Formula & Space group & System & measured & Functional & Remark & Volume [Å³ per atom] \\
\hline
Zn$_{0.867}$Sn$_{0.133}$S & F$\bar{4}$3m & random alloy & - & r²SCAN & The cell didn't keep the structure that is given, since its atoms moved up to 1.1 Å from their sites, so its values are those of a distorted form & 20.6 \\
Sb0.75Bi1.25Se3 & Pnma & random alloy & - & r²SCAN+rVV10 & - & 28.2 \\
Al$_{4}$Sr$_{3}$O$_{9}$ & P$\bar{1}$ & - & - & r²SCAN & - & 14.4 \\
TcCl3 & R-3m & - & volume = 24.70 Å³/atom (140 K, diffraction) & r²SCAN+rVV10 & - & 25.0 \\
BiInPd & Cmcm & - & - & r²SCAN+rVV10 & - & 23.2 \\
Al0.5Y0.5B2 & P6/mmm & random alloy & - & r²SCAN & The cell didn't keep the structure that is given, since its atoms moved up to 0.9 Å from their sites, so its values are those of a distorted form & 10.9 \\
Hf$_{0.25}$V$_{0.75}$N & Fm$\bar{3}$m & random alloy & - & r²SCAN & - & 9.8 \\
Fe0.25Mn0.75Al6 & Cmcm & random alloy & - & r²SCAN & - & 15.0 \\
InPbBr$_{2}$Cl & Cmcm & - & - & r²SCAN+rVV10 & - & 32.4 \\
InGaSe (In content 89.6%) & P6$_{3}$/mmc & random alloy & - & r²SCAN+rVV10 & - & 29.0 \\
sodalite-type Al$_{6}$Ca$_{4}$O$_{13}$ & - & - & volume = 15.12 Å³/atom (diffraction) & r²SCAN & - & 14.8 \\
Ba2NiPt & R3m & - & - & r²SCAN+rVV10 & - & 34.4 \\
Bi4InTe7 & P-3m1 & - & - & r²SCAN+rVV10 & - & 34.0 \\
Sr$_{0.25}$Y$_{0.75}$PtSn & Pnma & random alloy & - & r²SCAN & - & 22.4 \\
Ti$_{2}$AlC$_{0.25}$N$_{0.75}$ & P6$_{3}$/mmc & random alloy & - & r²SCAN & - & 13.2 \\
SnZnCu$_{2}$Te$_{3}$Se & Cm & - & - & r²SCAN+rVV10 & - & 26.8 \\
CrLiBr$_{4}$ & P2/m & - & - & r²SCAN+U+rVV10 & - & 24.4 \\
CuAl$_{0.5}$Rh$_{0.5}$O$_{2}$ & R$\bar{3}$m & random alloy & - & r²SCAN & - & 10.8 \\
SnSe$_{2}$O$_{6}$ & P2$_{1}$/c & - & - & r²SCAN & - & 15.0 \\
CoTi2O2(PO4)2 & P21/c & - & - & r²SCAN+U & - & 11.6 \\
Bi$_{2}$O$_{6}$Se & Ccce & - & - & r²SCAN & - & 13.9 \\
Ni$_{0.254}$Rh$_{0.746}$ & Fm$\bar{3}$m & random alloy & - & r²SCAN & - & 13.1 \\
Ir$_{0.25}$Rh$_{0.75}$Ge & Pnma & random alloy & - & r²SCAN & - & 15.2 \\
Cu$_{2}$Cd$_{0.375}$Zn$_{0.625}$GeS$_{4}$ & Pmn2$_{1}$ & random alloy & - & r²SCAN & - & 19.0 \\
Sn$_{0.259}$Hf$_{0.741}$Se$_{2}$ & P$\bar{3}$m1 & random alloy & - & r²SCAN+rVV10 & - & 25.8 \\
ZnCdSe$_{2}$ & Pmn2$_{1}$ & - & - & r²SCAN+rVV10 & - & 25.2 \\
Sr$_{2}$V$_{0.625}$Sn$_{0.375}$O$_{4}$ & I4/mmm & random alloy & - & r²SCAN+U & - & 13.9 \\
Mg$_{0.625}$V$_{0.375}$S & Fm$\bar{3}$m & random alloy & - & r²SCAN & - & 17.1 \\
chalcopyrite AgInSe2 & I-42d & - & volume = 27.27 Å³/atom (diffraction) & r²SCAN+rVV10 & - & 27.6 \\
Ca$_{3}$AsN & Pnma & - & volume = 21.59 Å³/atom (diffraction) & r²SCAN & - & 21.3 \\
Cu$_{2}$Zn$_{0.25}$Mg$_{0.75}$SiSe$_{4}$ & Pmn2$_{1}$ & random alloy & - & r²SCAN & - & 21.8 \\
α-MoO3 & Pnma & - & volume = 12.68 Å³/atom (diffraction) & r²SCAN+rVV10 & - & 12.4 \\